Computed values

| Compound | Symmetry | Functional | Remark | Result | observed |
|---|---|---|---|---|---|
| rhombohedral CdGa4ON4 | R3m, No. 160 | r2SCAN | - | calculated direct band gap 0.85 eV | - |
| chalcopyrite zinc silicon diarsenide | I-42d, No. 122 | HSE06 | - | calculated direct band gap 1.77 eV; calculated band gap in the presence of spin-orbit coupling 1.70 eV | smallest direct gap 2.13 eV (chalcopyrite, 298 K), band gap 1.7 eV (chalcopyrite, 300 K, direct) |
| orthorhombic Ga3GeSbAs2 | Imm2, No. 44 | HSE06 | - | calculated direct band gap 0.66 eV | - |
| monoclinic Zn4BiSb7 | P21, No. 4 | HSE06 | - | calculated direct band gap 1.29 eV | - |
| hexagonal samarium mononitride | P63mc, No. 186 | HSE06 | 4f levels left out | calculated direct band gap 2.08 eV; calculated band gap in the presence of spin-orbit coupling 1.80 eV | SmN (Fm-3m): smallest direct gap 1.3 eV (film, optical reflection and transmission), optical gap 1.3 eV (give or take 0.1, at an unstated temperature, by optical reflection and transmission, on a polycrystalline film) |
| SrPdO3 | Pnma | HSE06 | - | calculated direct band gap 1.29 eV | - |
| orthorhombic LiGaGe2N4 | Pmn21, No. 31 | HSE06 | - | calculated direct band gap 3.63 eV; density 5.28 g/cm^3; energy above the convex hull of competing phases 17 meV/atom | - |
| hexagonal LiSm3SiSe3S4 | P63, No. 173 | HSE06 | 4f levels left out | calculated direct band gap 2.43 eV | - |
| BaAgTiNbO6 | F-43m | HSE06 | - | calculated direct band gap 2.89 eV; calculated band gap in the presence of spin-orbit coupling 2.79 eV; density 6.43 g/cm^3; energy above the convex hull of competing phases 74 meV/atom | - |
| trigonal NaLa2BiTeSe | P-3m1, No. 164 | HSE06 | - | calculated direct band gap 1.34 eV | - |
| triclinic SrCdSn2O6 | P-1, No. 2 | HSE06 | - | calculated direct band gap 3.35 eV; density 6.41 g/cm^3 | - |
| RuS2 | Pbca | HSE06 | - | calculated direct band gap 2.19 eV | RuS2 (Pa-3): smallest direct gap 1.85 eV |
| orthorhombic IrTeSe | Pnma, No. 62 | HSE06 | - | calculated direct band gap 1.04 eV | - |
| dimorphite (tetraarsenic trisulfide) | - | HSE06 | - | calculated direct band gap 2.86 eV | - |
| monoclinic Bi4W2O11Te | P2/c, No. 13 | r²SCANh | - | calculated direct band gap 1.39 eV; density 9.01 g/cm^3; energy above the convex hull of competing phases 40 meV/atom | - |
| monoclinic lithium metagermanate | C2/m, No. 12 | r2SCAN | - | calculated direct band gap 5.50 eV | Li2GeO3 (Cmc21): optical gap 6.0 eV |
| cubic lutetium tungstate | Ia-3d, No. 230 | r²SCANh | - | calculated direct band gap 5.99 eV; density 5.82 g/cm^3; energy above the convex hull of competing phases 48 meV/atom | - |
| Sm3O3(PO4) | C2/m | HSE06 | 4f levels left out | calculated direct band gap 5.80 eV | - |
| tetragonal TlGa5Te8 | I-4m2, No. 119 | HSE06 | - | calculated direct band gap 1.17 eV | - |
| orthorhombic ordered Hg0.5Cd1.5AsBr | Pmma, No. 51 | HSE06 | - | calculated direct band gap 1.84 eV | - |
| triclinic Nb2Se9 | P-1, No. 2 | HSE06 | - | calculated direct band gap 1.52 eV | - |
| monoclinic Pb4MgSe5 | C2/m, No. 12 | HSE06 | - | calculated direct band gap 1.26 eV | - |
| tetragonal Tl2HgS2 | I4/mmm, No. 139 | HSE06 | - | calculated direct band gap 0.82 eV | - |
| orthorhombic Na2CaTa2Nb2O8 | Amm2, No. 38 | HSE06 | - | calculated direct band gap 2.42 eV | - |